First-principles data

compound	space group	system	lab value	theory	remark	result
Ga5PAs3Sb	R3m	-	-	HISS	-	volume 23 Å³ per atom
WTaRu6	P-6m2	-	-	HSEsol	-	density of states within about 0.2 eV of the Fermi level 0.926 states/eV per atom
Hf4InGaO2	P-6m2	-	-	r2SCAN+D3(BJ)	-	volume 16 Å³ per atom
RuSn2	I4/mcm	-	-	HSE	-	lowest optical phonon at the zone centre (negative if imaginary) 92.10 cm⁻¹
Al2PAsO8	Cmmm	+1.2% [001]/[100] shear strain	-	PET-MAD-S 1.6 (machine-learned potential)	without LO-TO splitting	highest zone-center phonon 885 cm⁻¹
K2Li2TiTe4	C222	-	-	PET-OMat-S+D3(BJ) (machine-learned potential)	without LO-TO splitting	highest zone-center phonon 403 cm⁻¹
HfS	P63/mmc	-	-	HSE	-	density of states within about 0.2 eV of the Fermi level 0.276 states/eV per atom; mean Fermi velocity 5.132 10⁵ m/s
TiW3Si8	Pmmm	-	-	r²SCAN	-	electron-phonon coupling constant λ 0.218; electrons' mean free path at 300 K 12.69 nm
BaLa2SnO6	R3	-	-	r²SCAN	-	volume 17 Å³ per atom
SrZnO2	Pnma	at 8 GPa	SrZnO2 (Pnma): band gap 3.95 eV (nanostructure, optical absorption edge)	HSE	-	theoretical smallest direct gap 4.067 eV
Bi2O2S	Pnnm	+0.5% axial strain in the [001] direction	-	PET-MAD-S 1.6 (machine-learned potential)	without LO-TO splitting	highest zone-center phonon 535 cm⁻¹
Ba3S2Se	P-3m1	-	-	PET-MAD-S 1.6 (machine-learned potential)	-	elastic constant C44 32.57 GPa; Poisson's ratio (Hill average) 0.245; longitudinal speed of sound in a polycrystal 4.176 km/s; transverse speed of sound in a polycrystal 2.426 km/s; elastic Debye temperature 247.0 K
ordered In0.2Ga0.8P	Imm2	-	-	HSE	doubtful	electron effective mass 0.34 electron masses
Cd4SSeTe2	Cm	-	-	r²SCAN	without LO-TO splitting	highest zone-center phonon 258 cm⁻¹
KZn4P2As	P4/mmm	-	-	MACE-MPA-0+D3(BJ) (machine-learned potential)	-	formation energy -0.2 eV per atom
LaBiO2Te	I4mm	-	-	DFT-LDA	-	lowest optical phonon at the zone centre (negative if imaginary) 61.87 cm⁻¹